Benchmark for Na2ZnP2O7 (P42/mnm)

Volume. Calculations give 12.71 Å³/atom with r2SCAN meta-GGA. Measurements give 12.65 Å³/atom (diffraction).